Simulation summary

Formula & Space group & Case & Theory & Remark & Calculated energy gap [eV] & observed \\
\hline
cubic barium yttrium tantalate & - & - & HSE06@PBE & - & 5.24 & band gap = 4.6 eV (powder, diffuse reflectance) \\
trigonal Zn2Cd2S3Se & P3m1 & +0.5% biaxial strain in the (0001) plane & r2SCAN+rVV10 & - & 1.32 & - \\
WS2 & P63/mmc & +1.6% biaxial strain in the (0001) plane, other dimensions held & GW (G0W0@LDA) & - & 1.36 & unstrained WS2 (2H, P63/mmc): band gap = 1.4 eV (bulk, indirect) \\
tetragonal TiZrBa2O6 & P4/mmm & - & PBEsol0 & - & 3.99 & TiZrBa2O6 (alloy, Pm-3m): band gap = 3.3 eV (diffuse reflectance) \\
GeS & - & sheet & PBEsol & - & 1.29 & - \\
tetragonal barium titanate & - & +5.4% shear strain between [110] and [001] & PBE0 & doubtful: the cells may differ in a second way, such as a distortion that only some of them made, so their differences needn't come from the stated change & 4.32 & unstrained BaTiO3 (perovskite, P4mm): band gap = 3.3 eV (approximate) \\
CsAsF6 & R-3 & on the lattice of RbAsF6 & PBE0@PBE & - & 9.24 & - \\
orthorhombic NbAl3C4 & Cmmm & - & r2SCAN & - & 0.00 & - \\
tetragonal Fe2SrP2 & I4/mmm & - & LDA & - & 0.00 & band gap = 0 eV (a metal, no gap) \\
hexagonal ReBaO3 & P63/mmc & - & rev-vdW-DF2+U & - & 0.00 & - \\
orthorhombic Zr3HfSe8 & Amm2 & - & PBEsol & - & 0.28 & - \\
alpha-molybdenum ditelluride & - & - & HSE06@PBE & - & 1.09 & band gap = 1.0 eV (single crystal, resistivity versus temperature) \\
kesterite ZnCu2GeTe4 & - & +1.6% biaxial strain in the (001) plane & PBEsol & - & 0.00 & - \\
antifluorite magnesium plumbide & - & -3% uniaxial strain along [001] & WC+SOC & - & 0.00 & - \\
orthorhombic Mo3WS8 & Pmm2 & +3% biaxial strain in the (010) plane & GW (G0W0@PBE) & - & 0.92 & - \\
trigonal Hg2AsF & P3m1 & - & PBEsol & - & 0.00 & - \\